srebrodolskite (Ca2Fe2O5) by revPBE → elastic tensor component C33 181 GPa, elastic tensor component C44 58.1 GPa, elastic tensor component C66 55.1 GPa
Nb2AlC MAX phase (P63/mmc) by MS2 → elastic tensor component C33 310 GPa, elastic tensor component C44 150 GPa, elastic tensor component C66 116 GPa
Ni3Sn4 (C2/m) by r2SCANh → elastic tensor component C33 190 GPa, elastic tensor component C44 76.3 GPa, elastic tensor component C66 50.0 GPa
skutterudite IrAs3 by r2SCAN+rVV10 → elastic tensor component C33 291 GPa, elastic tensor component C44 92.5 GPa, elastic tensor component C66 92.5 GPa
wurtzite CuH by revPBE+D3 → elastic tensor component C33 186 GPa, elastic tensor component C44 38.6 GPa, elastic tensor component C66 36.7 GPa
beta-Ga2O3 (C2/m) by vdW-DF2 → elastic tensor component C33 284 GPa, elastic tensor component C44 33.6 GPa, elastic tensor component C66 84.4 GPa
Bi12SiO20 (I23) by rVV10 → elastic tensor component C33 123 GPa, elastic tensor component C44 25.4 GPa, elastic tensor component C66 25.4 GPa [lab value: C44 = 24.7 GPa]
delta-NbN by RPBE → elastic tensor component C33 632 GPa, elastic tensor component C44 71.3 GPa, elastic tensor component C66 71.3 GPa [lab value: C44 = 117 GPa (295 K, neutron scattering)]
delafossite PdCrO2 by RPBE → elastic tensor component C33 422 GPa, elastic tensor component C44 46.2 GPa, elastic tensor component C66 65.4 GPa
γ-CuBr (F-43m) by LAK → elastic tensor component C33 54.7 GPa, elastic tensor component C44 15.4 GPa, elastic tensor component C66 15.4 GPa [lab value: C44 = 14.7 GPa]
bertrandite (Be4Si2O7(OH)2) by revPBE+D3 → elastic tensor component C33 225 GPa, elastic tensor component C44 93.2 GPa, elastic tensor component C66 62.2 GPa
AlN by DFT-PBE → elastic tensor component C33 352 GPa, elastic tensor component C44 112 GPa, elastic tensor component C66 123 GPa [lab value: C33 = 395 GPa (hexagonal, single crystal, 298 K), C44 = 125 GPa, C66 = 135 GPa (wurtzite, 300 K, from (C11-C12)/2)]
L12 CoPt3 by r2SCAN0 → elastic tensor component C33 318 GPa, elastic tensor component C44 132 GPa, elastic tensor component C66 132 GPa [lab value: C44 = 102 GPa (L12 ordered (Cu3Au type), single crystal, 300 K, inelastic neutron scattering)]
fluorite CdF2 (Fm-3m) by OFR2 → elastic tensor component C33 186 GPa, elastic tensor component C44 22.6 GPa, elastic tensor component C66 22.6 GPa [lab value: C44 = 22 GPa (fluorite, single crystal, 295 K)]
Re2P (Pnma) by DFT-PBE → elastic tensor component C33 498 GPa, elastic tensor component C44 209 GPa, elastic tensor component C66 176 GPa
cubic SrTiO3 by PBE0 → elastic tensor component C33 358 GPa, elastic tensor component C44 127 GPa, elastic tensor component C66 127 GPa [lab value: C44 = 124 GPa (single crystal)]
CsSCN (Pnma) by MS2 → elastic tensor component C33 25.6 GPa, elastic tensor component C44 1.5 GPa, elastic tensor component C66 2.6 GPa
ferroelectric NaNO2 by optB88-vdW → elastic tensor component C33 71.7 GPa, elastic tensor component C44 14.1 GPa, elastic tensor component C66 8.6 GPa
ZrSiS (P4/nmm) by PBE+D3 → elastic tensor component C33 228 GPa, elastic tensor component C44 91.7 GPa, elastic tensor component C66 141 GPa
otavite (CdCO3) (R-3c) by r2SCAN+D3 → elastic tensor component C33 109 GPa, elastic tensor component C44 37.9 GPa, elastic tensor component C66 47.5 GPa
WB4 (P6_3/mmc) by r2SCAN0 → elastic tensor component C33 1081 GPa, elastic tensor component C44 188 GPa, elastic tensor component C66 232 GPa
NbSe3 (P21/m) by BEEF-vdW → elastic tensor component C33 61.7 GPa, elastic tensor component C44 26.6 GPa, elastic tensor component C66 8.6 GPa
InP by DFT-r2SCAN → elastic tensor component C33 97.0 GPa, elastic tensor component C44 45.6 GPa, elastic tensor component C66 45.6 GPa [lab value: C44 = 46 GPa (single crystal, 298 K)]
zinc-blende BN by r2SCAN+D3 → elastic tensor component C33 831 GPa, elastic tensor component C44 476 GPa, elastic tensor component C66 476 GPa [lab value: C44 = 480 GPa]
zircon-type TbVO4 by rev-vdW-DF2 → elastic tensor component C33 309 GPa, elastic tensor component C44 45.6 GPa, elastic tensor component C66 16.0 GPa [lab value: C66 = 13.1 GPa]
spinel ZnCr2S4 (Fd-3m) by MS2 → elastic tensor component C33 145 GPa, elastic tensor component C44 53.5 GPa, elastic tensor component C66 53.5 GPa
alpha-NiS by PBE+D3 (remark: D3 may have made this false) → elastic tensor component C33 218 GPa, elastic tensor component C44 10.9 GPa, elastic tensor component C66 23.2 GPa
V2GeC (P6_3/mmc) by AM05 → elastic tensor component C33 309 GPa, elastic tensor component C44 161 GPa, elastic tensor component C66 94.9 GPa
cubic RbBH4 (F-43m) by DFT-HSE06 → elastic tensor component C33 28.7 GPa, elastic tensor component C44 5.6 GPa, elastic tensor component C66 5.6 GPa
LiF by DFT-PBEsol → elastic tensor component C33 126 GPa, elastic tensor component C44 61.9 GPa, elastic tensor component C66 61.9 GPa [lab value: C44 = 64.9 GPa (rock salt)]
B1 YSb by PBE+D3 → elastic tensor component C33 167 GPa, elastic tensor component C44 23.1 GPa, elastic tensor component C66 23.1 GPa
cubic Co3O4 by B3LYP → elastic tensor component C33 314 GPa, elastic tensor component C44 121 GPa, elastic tensor component C66 121 GPa